First-principles data

Crystal & Symmetry & System & observed & Method & Atomic volume [Å³/atom] \\
\hline
ordered Cd0.5Zn0.5O & P4/mmm & at 1 GPa & - & vdW-DF-C09 & 11.9 \\
titanium dioxide (TiO2) & P3121 & +2% biaxial strain in the (0001) plane & unstrained TiO2 (P42/mnm): volume = 10.41 Å³/atom (diffraction) & Buckingham (force field) & 21.6 \\
SrSi2 & P-3m1 & - & SrSi2 (P4332): volume = 23.26 Å³/atom (diffraction) & PET-OMAD-S (machine-learned potential) & 22.6 \\
In3B2As2Sb3 & R3m & - & - & PBE & 26.8 \\
TaWMo2Se8 & P-6m2 & - & - & PBE+D3(BJ) & 20.2 \\
Pb2SnTiO6 & Fm-3m & - & - & SevenNet-l3i5 (machine-learned potential) & 13.3 \\
LaK3I6 & Fm-3m & - & - & r2SCAN & 53.9 \\
Ga4Cr9SmC & I4/mcm & - & - & PBE & 14.0 \\
ZnPdMn2 & P4/mmm & +1% biaxial strain in the (001) plane & - & PET-OMat-S (machine-learned potential) & 14.8 \\
rhombohedral lanthanum oxyfluoride & - & - & volume = 15.96 Å³/atom (diffraction) & PBE & 16.2 \\
layered hexagonal aluminum nitride & P63/mmc & at 10 GPa & AlN (P63mc) at ambient pressure: volume = 10.43 Å³/atom (diffraction) & PBEsol & 9.3 \\
Pb3GeS4 & P4/mmm & - & - & LDA & 23.1 \\
AlGa2In2N5 & I-4m2 & - & - & PBE & 13.2 \\
ReMo2TaS8 & P2/m & at 1.5 GPa & - & LDA & 16.3 \\
TiCaO2S & P4/mmm & - & - & MACE-MPA-0 (machine-learned potential) & 14.8 \\
AlGaAg2O4 & Pc & - & - & PBE+D4 & 13.2 \\